First-principles data

beta-GaSe (No. 194) / PBE+D3(BJ) / volume: 24.7 Å³/atom; vs measured: volume 24.13 Å³/atom (diffraction)